First-principles data

orthorhombic lithium magnesium nitride
functional: MACE-MPA-0+D3(BJ) (machine-learned potential)
volume: 10.1 Å³ per atom

tetragonal ordered Mg0.5Zn0.5Ni2O4 (I-4)
functional: PBEsol
volume: 9.8 Å³ per atom

zincblende zinc oxide
functional: PBE
volume: 12.2 Å³ per atom
observed: ZnO (P63mc): volume = 11.90 Å³/atom (298 K, diffraction)

SnGeSSe (R3m)
functional: PBEsol
volume: 22.7 Å³ per atom